r2SCAN meta-GGA run on orthorhombic VW2Si6 (Immm), (010) surface plane, 7.8 Å film finished: work function = 4.49 eV
DFT-LDA run on tetragonal Ru2Al3 (I4/mmm), (001) surface plane, 14.3 Å film finished: E_surf = 1.45 J/m2
DFT-LDA run on stishovite (silica) (P42/mnm), (100) surface plane, 18.9 Å film finished: ionization potential (IP) = 8.79 eV [observed: SiO2 (amorphous): ionisation energy 9.4 eV]
PW91 run on rhombohedral CdZnS2 (R3m), (11-20) surface plane, 5.9 Å film finished: electron affinity = 3.69 eV
SevenNet-l3i5 (machine-learned potential) run on Ba4F4ICl3 (I4mm) finished: polycrystalline shear wave velocity = 1.631 km/s, elastic Debye temperature θD = 183.2 K
DFT (PBEsol) run on orthorhombic InAl2P3 (Imm2), neutral P vacancy (next to 3 Al and 1 In), 30-atom cell (remark: doubtful: the moment doesn't fit the electron count, so bands are partly filled on this k-mesh) finished: net spin magnetic moment per cell = 0.770 Bohr magnetons, maximum atom-resolved spin moment = 0.049 Bohr magnetons
RPBE run on orthorhombic TiNiSi2 (Pmmn), (001) surface plane, 14.5 Å film finished: electronic density of states near the Fermi level (within about 0.2 eV) = 0.619 states/eV per atom
PW91 run on tetragonal CaAg (P4/mmm) finished: volume per atom = 25.5 Å3/atom [observed: CaAg (Cmcm): volume 27.22 Å³/atom (diffraction)]
MACE-MPA-0 (machine-learned potential) run on triclinic Sn3MgO4 (P-1) finished: volume per atom = 18.8 Å3/atom
HSE06@PBE run on monoclinic H6AlO4Cl (C2/c), Cl-site I, 1 in 4 finished: calculated largest eigenvalue gap in the neighborhood of the Fermi level = 6.065 eV, calculated electronic gap between occupied and empty levels = 6.065 eV
HSE06 hybrid DFT run on orthorhombic In2AlAs2Sb (Imm2), (010) surface plane, 8.6 Å film finished: calculated E_gap = 1.32 eV
DFT (PBE) run on willemite-II silicon nitride finished: density = 3.412 g cm⁻³, mean NN distance = 1.756 Å, cell parameter a = 6.488 Å, mean Si–neighbor distance (4 nearest neighbors) = 1.756 Å [observed: Si3N4 (β, P63/m): density 3.2 g/cm³ (whisker)]
r2SCAN meta-GGA run on monoclinic YScTaNbO8 (P2) finished: ΔHf = -3.49 eV per atom
DFT-LDA run on wurtzite cadmium sulphide (P63mc), Cd-site Mn, 25% Mn finished: net spin magnetic moment per cell = 5 Bohr magnetons, maximum atom-resolved spin moment = 4.207 Bohr magnetons
PET-OMat-S (machine-learned potential) run on MgNi4S8 (R-3m), neutral S vacancy (3-fold site), 26-atom cell, from the pure elements finished: formation enthalpy = 0.26 eV
WC run on KBiS2 (potassium bismuth sulfide), (11-20)-oriented slab, about 10 Å thick, with Na for the outermost K finished: ionization potential (IP) = 4.69 eV
r2SCAN+D4 run on Sb2Se2Te (R-3m), sheet, 1 layer finished: me* = 0.12 mₑ
DFT (PBEsol) run on trigonal CdGeN2 (cadmium germanium nitride) (P3m1), (11-20) surface plane, 9.8 Å film finished: mean NN distance = 1.910 Å, distance between the top and bottom atomic planes of the slab = 9.003 Å, shortest interatomic distance = 1.745 Å
DFT (PBE) run on SnSi2CGe2 (Imm2), (100) surface, 3.8 Å film finished: calculated E_gap = 0.82 eV
r2SCAN+D3(BJ) run on monoclinic In2Ga4SeS5 (Cm), two-dimensional structure, 1 layer finished: cleavage energy = 0.26 J/m2
DFT-LDA run on Ga6Te2Se3S, sheet finished: ionization potential (IP) = 5.70 eV
DFT (PBEsol) run on C40 niobium disilicide, (0001) surface plane, 13.1 Å film finished: calculated E_gap = 0.00 eV [observed: bulk NbSi2 (P6222): band gap 0 eV (a metal, no gap)]
r2SCAN meta-GGA run on trigonal MgZn2Te3 (P3m1), Mg-site La, 1 in 4 (remark: doubtful) finished: net spin magnetic moment per cell = 0.369 Bohr magnetons, maximum atom-resolved spin moment = 0.082 Bohr magnetons
PET-OMat-S (machine-learned potential) run on trigonal Ge4Si3C (P3m1) finished: volume per atom = 19.3 Å3/atom